Calculated properties

compound & space group & functional & result & measured \\
\hline
Zn₃MgTe₄ & I4̄2m & hybrid DFT (HSE06) & calculated energy gap 2.39 eV & Zn3MgTe4 (alloy, F-43m): band gap 2.4 eV (UV-vis-NIR transmittance) \\
MoTa₃ & Fm3̄m & DFT (r2SCAN) & magnetic moment per atom 0.00 μB per atom & - \\